DFT results

| Formula | Space group | System | Theory | Remark | Result | observed |
|---|---|---|---|---|---|---|
| tetragonal CaAg5In | I-4m2 | neutral Ca monovacancy, 28-atom cell, μ_i = μ_i(pure element) | PET-OMat-S (machine-learned potential) | - | E_form 2.1 eV | - |
| (11-20)-oriented hexagonal YTlSeTe surface | P-6m2 | film thickness 8.4 Å | PBEsol | - | E_vac − E_VBM 4.6 eV | - |
| CaWO4 | I41/a | Ru substituting for Ca, 10% Ru | PBEsol | - | total magnetization of the cell 4 μB; largest on-site spin moment 3.000 μB | - |
| C15 ScCo2 | - | neutral Sc monovacancy, 24 atoms/cell | AM05 | - | electronic DOS in a window of about ±0.4 eV centered on the Fermi energy 1.198 states/eV per atom; spin polarization P close to the Fermi level -54.85 %; total magnetization of the cell 17.21 μB; largest on-site spin moment 1.477 μB | - |
| (11-20)-oriented rhombohedral CuAlF6 surface | R-3 | film thickness 4.8 Å | LDA+U | - | E_vac − E_VBM 10.3 eV | - |
| (001)-oriented Gd2S3-type yttrium oxide surface | Pnma | film thickness 12.8 Å | HSE06 | - | calculated smallest valence-to-conduction band gap at the same k-point 3.942 eV | bulk Y2O3 (Ia-3): band gap 5.8 eV |
| orthorhombic nickel monosilicide (NiSi) | Pmmn | C at the Si position, 1/16 substitution | PBEsol | - | electronic DOS in a window of about ±0.4 eV centered on the Fermi energy 0.289 states/eV per atom | - |
| TiCo4Ge6 | I-42m | - | MACE-MPA-0 (machine-learned potential) | - | Hill shear modulus 60.65 GPa; E_VRH 160.8 GPa; stiffness matrix element C11 254.1 GPa; stiffness matrix element C12 90.78 GPa; stiffness matrix element C13 111.6 GPa; stiffness matrix element C33 245.2 GPa | - |
| tetragonal YV2Al4 | I4/mmm | - | r2SCAN | - | a 6.718 angstrom; lattice parameter c 5.181 angstrom; crystal density 4.242 g/cc; average nearest-neighbor distance 2.659 angstrom; minimum interatomic distance 2.590 angstrom | - |
| Co3PdNi2 | P4/mmm | (110) surface, 7.1 Å film | LDA | - | net spin moment 1.2 μB/atom | - |
| tetragonal AgIn3P2Te2 | P-4m2 | - | PET-MAD-S 1.6 (machine-learned potential) | - | Hill shear modulus 19.39 GPa; E_VRH 51.71 GPa; stiffness matrix element C11 83.60 GPa; stiffness matrix element C12 26.69 GPa; stiffness matrix element C13 42.95 GPa; stiffness matrix element C33 72.85 GPa | - |
| Fe4NiPt5Cu2 | I4/mmm | - | GAM | - | electronic DOS in a window of about ±0.4 eV centered on the Fermi energy 0.677 states/eV per atom; spin polarization P close to the Fermi level -50.54 %; largest on-site spin moment 3.073 μB | - |
| orthorhombic SnSi5CGe5 | Pmm2 | neutral C-on-Sn antisite, 48 atoms/cell | PBEsol | - | electronic DOS in a window of about ±0.4 eV centered on the Fermi energy 0.122 states/eV per atom | - |
| (001)-oriented monoclinic CsKO surface | C2/m | film thickness 13.5 Å | HISS+SOC | - | CBM depth below vacuum 0.9 eV | - |
| inverse Heusler Mn2CoGe | F-43m | - | r²SCAN+rVV10 | - | electronic DOS in a window of about ±0.4 eV centered on the Fermi energy 0.938 states/eV per atom; spin polarization P close to the Fermi level -46.93 %; largest on-site spin moment 3.039 μB | - |
| ZrTi5Ga2C2 | Amm2 | - | PBEsol | - | formation enthalpy -0.7 eV per atom | - |
| tetragonal Y2PdGa | P4/mmm | Ge at the Ga position, 1/8 substitution | r2SCAN | - | substitution energy E_sub -0.3 eV | - |
| SrCuO2 | Cmcm | (100) surface, 5.4 Å film | HISS | doubtful: it includes the strain energy of another functional's geometry | E_surf 1.2 J/m² | - |
| (110)-oriented monoclinic MgMnF4 surface | C2/c | film thickness 9.2 Å | r2SCAN | - | E_vac − E_VBM 5.7 eV | - |
| CoSi4 | I4/mmm | Ge substituting for Si, 1 in 20 | r2SCAN | - | a 3.731 angstrom; lattice parameter c 10.08 angstrom; mean distance between the dopant and its 8 nearest neighbours 2.573 angstrom; ΔV_atom/V_atom 0.764 % | - |
| tetragonal U2Ir2In | P4/mbm | - | PBEsol | - | a 7.599 angstrom; lattice parameter c 3.457 angstrom; crystal density 16.22 g/cc; average nearest-neighbor distance 2.779 angstrom; minimum interatomic distance 2.735 angstrom | a = 7.596 Å (X-ray diffraction) |
| rock-salt strontium polonide | - | - | r2SCAN | - | polycrystalline longitudinal sound velocity 3.066 km/s; v_t (polycrystal) 1.798 km/s; Debye temperature from elastic constants 173.1 K | - |
| trigonal LaNiO6At | P312 | neutral native O interstitial, 27 atoms/cell | r2SCAN | - | largest displacement of a host atom 0.347 angstrom | - |
| Ni4Si | I4/m | (110) surface, 3.8 Å film | PBEsol | doubtful: the average over energy may be far from the value at the Fermi level itself, and can even change the other way | electronic DOS in a window of about ±0.2 eV centered on the Fermi energy 1.972 states/eV per atom | - |